Computed values

2H-SiC (space group P63mc, no. 186) by PBE (remark: without LO-TO splitting) → highest zone-center phonon frequency 815 cm-1; vs experiment: SiC (3C (zinc blende), F-43m): highest zone-centre phonon 797.5 cm⁻¹ (292 K, FTIR reflectance)
HfWO5 (space group Pmm2), -1% biaxial strain in the (001) plane by r²SCAN → volume 13.9 Å³/atom
silver gallium sulfide AgGaS2 (space group I-42d, no. 122), on the lattice of AgGaSe2 by PBEsol → calculated band gap 0.41 eV; vs experiment: unstrained AgGaS2 (I-42d): band gap 2.67 eV
ordered Mo0.75W0.25S2 (space group Imm2, no. 44), +1.5% biaxial strain in the (010) plane by PBE+D3(BJ) → lattice constant a 3.197 Å, lattice constant b 24.05 Å, lattice constant c 5.538 Å, density 5.680 g/cm³, mean distance to the nearest neighbour 2.410 Å, shortest distance from Mo to its first shell of neighbours 2.410 Å
Hf2N2O (space group C2/c, no. 15), -3% biaxial strain in the (001) plane, other dimensions held by HSE06 → calculated band gap 3.22 eV
bismuth ruthenium oxide BiRuO3 (space group R3m, no. 160) by r²SCAN → lattice constant a 5.742 Å, lattice constant c 6.903 Å, density 9.049 g/cm³, mean distance to the nearest neighbour 2.054 Å
SrPbPI (space group Pmm2, no. 25) by PBE+D3(BJ) (remark: doubtful: the gap is so narrow that the bands may be crossed or inverted) → calculated smallest direct gap 1.145 eV
ordered CdS0.5Se0.5 (space group P3m1, no. 156), +1.5% uniaxial strain along [0001], other dimensions held by LDA → lowest optical phonon at the zone centre (negative if imaginary) 40.89 cm⁻¹
GeSe, freestanding sheet, -3% biaxial strain in its plane by RPBE (remark: doubtful: it relaxed to a cell whose proportions differ from the given one's by over 8%) → ionization energy 4.51 eV
V2AlC MAX phase, +1% biaxial strain in the (0001) plane by PET-OMAD-S (machine-learned potential) → energy relative to the unstrained cell 2.393 meV/atom, mean in-plane stress, positive in tension 3.231 GPa
Cu-Ga-Al compound CuGaAl (space group Fmmm, no. 69), +3% biaxial strain in the (001) plane, other dimensions held by SevenNet-l3i5 (machine-learned potential) (remark: doubtful: it relaxed to a cell whose proportions differ from the given one's by over 8%) → energy relative to the unstrained cell 15.20 meV/atom, mean in-plane stress, positive in tension 4.877 GPa
β-tridymite SiO2 (space group P63/mmc, no. 194), -2% biaxial strain in the (11-20) plane by PET-OMAD-S (machine-learned potential) → energy relative to the unstrained cell 9.333 meV/atom, mean in-plane stress, positive in tension -4.313 GPa
V-Pd-Al-Bi compound V4Pd2AlBi (space group Cm, no. 8) by PBEsol → density of states within about 0.2 eV of the Fermi level 1.004 states/eV per atom
Sn2CGe (space group Cm) by SevenNet-l3i5 (machine-learned potential) (remark: without LO-TO splitting) → highest zone-center phonon frequency 471 cm-1
tin magnesium oxide SnMgO2, freestanding sheet, -1.5% uniaxial strain along a shortest lattice vector by PBE+D3 (remark: doubtful) → electron affinity 0.74 eV
TaTi2C2Si (space group P3m1, no. 156) by PBEsol → volume 12.1 Å³/atom
Ru-Cu compound RuCu3 (space group R-3m, no. 166) by PET-OMat-S (machine-learned potential) (remark: without LO-TO splitting) → highest zone-center phonon frequency 246 cm-1
Al-W-Co compound AlWCo6 (space group P4/mmm, no. 123) by PET-OMat-S (machine-learned potential) → volume 11.4 Å³/atom
ordered HgSe0.25Te0.75 (space group R3m, no. 160) by PET-MAD-S 1.6+D3(BJ) (machine-learned potential) → shear modulus (Hill average) 10.07 GPa, Young's modulus (Hill average) 27.99 GPa, elastic constant C11 61.44 GPa, elastic constant C12 34.70 GPa, elastic constant C13 29.63 GPa, elastic constant C33 69.86 GPa
ordered Ga0.75Al0.25As (space group Pmm2, no. 25), +2% biaxial strain in the (100) plane by WC → calculated band gap 0.34 eV; vs experiment: Ga0.75Al0.25As (alloy, F-43m): band gap 1.81 eV (film, 300 K, direct, reflectivity)
wurtzite ZnS (space group P63mc, no. 186), started as wurtzite by PBEsol → energy relative to the P63mc (form 1) structure 1.53 meV/atom
CuPt-ordered In2PAs (space group R3m), +1% biaxial strain in the (0001) plane by PBE → energy relative to the unstrained cell 1.979 meV/atom, mean in-plane stress, positive in tension 1.105 GPa
3R-WS2 (space group R3m, no. 160), +3.6% shear strain between [1-100] and [0001] by PET-OMAD-S+D3(BJ) (machine-learned potential) → lowest optical phonon at the zone centre (negative if imaginary) 286.8 cm⁻¹
rock-salt HfN (space group Fm-3m), -2.4% biaxial strain in the (001) plane by PBEsol → density of states within about 0.2 eV of the Fermi level 0.286 states/eV per atom, mean Fermi velocity 11.23 10⁵ m/s, energy relative to the unstrained cell 32.45 meV/atom, mean in-plane stress, positive in tension -20.35 GPa
ordered Ga0.5Al0.5Sb (space group R3m, no. 160), +1.2% biaxial strain in the (0001) plane by PBEsol → lowest optical phonon at the zone centre (negative if imaginary) 43.73 cm⁻¹
lithium iron palladium oxide Li3Fe3PdO8 (space group R-3m, no. 166), -1.6% biaxial strain in the (0001) plane by r²SCAN → net magnetic moment 1.00 μB/atom
palladium platinum nickel silicide PdPtNi2Si4 (space group Pm, no. 6), +4.5% uniaxial strain along [010] by PET-OMat-S (machine-learned potential) → volume 13.8 Å³/atom
InSbNi2O6 (space group R3), +2% biaxial strain in the (0001) plane by MACE-MPA-0 (machine-learned potential) → energy relative to the unstrained cell 9.195 meV/atom, mean in-plane stress, positive in tension 6.352 GPa
indium aluminum oxide InAlO3 (space group R3m, no. 160) by SevenNet-0 (machine-learned potential) → formation energy -2.30 eV/atom
potassium rubidium manganese fluoride KRbMn2F6 (space group Fm-3m, no. 225) by rSCAN → largest spin moment on one atom 4.581 μB
titanium tungsten nickel silicide Ti2WNiSi4 (space group Pm, no. 6), +1.2% biaxial strain in the (001) plane by PBEsol → density of states within about 0.2 eV of the Fermi level 0.509 states/eV per atom, energy relative to the unstrained cell 3.201 meV/atom, mean in-plane stress, positive in tension 3.033 GPa
titanium nitride TiN, -0.5% uniaxial strain along [110] by PET-OMAD-S (machine-learned potential) (remark: without LO-TO splitting) → highest zone-center phonon frequency 539 cm-1